According to r²SCAN, SrScPt₂Zn (space group I-4m2) has an electronic density of states near the Fermi level (within about 0.2 eV) of 0.495 states/eV per atom, an intraband plasma frequency ωp (isotropic average) of 3.816 eV, an ωp (basal plane) of 3.523 eV, an intraband plasma frequency ωp (E ∥ c) of 4.342 eV, a ⟨ρλ⟩ (orientational average) of 19.26 10⁻¹⁶ Ω m² and a (ρλ)_ab of 21.67 10⁻¹⁶ Ω m².
At the HSE level, AgTlSe₂ (space group C2/m) (remark: doubtful: this method may have relaxed the cell to another structure than the given one) shows a volume per atom of 23.9 Å³/atom. As measured, AgTlSe2 (P-31m) has a volume of 28.01 Å³/atom (diffraction).
According to r2SCAN+D3(BJ), MgCdZnSe3 (space group Imm2) (remark: doubtful: it includes the strain energy of another functional's geometry) has a ΔHf of -0.99 eV atom⁻¹.
According to MACE-MPA-0 (machine-learned potential), CoRu₃Sn₈ (space group P422) has a ΔHf of -0.14 eV atom⁻¹.